First-principles data

We ran PBE on Ru₃Rh in Pmmn and found that its volume is 13.8 Å³ per atom.
We ran PBE on MoCr₂Ge₆ in C222 and found that its volume is 14.5 Å³ per atom.
As measured, Nb (Im-3m) has a volume of 17.98 Å³/atom (diffraction). We ran EAM (force field) on bcc niobium and found that its volume is 18.1 Å³ per atom.
When Mg₂CdO₃ in Immm is calculated with PBE, the volume is 11.1 Å³ per atom.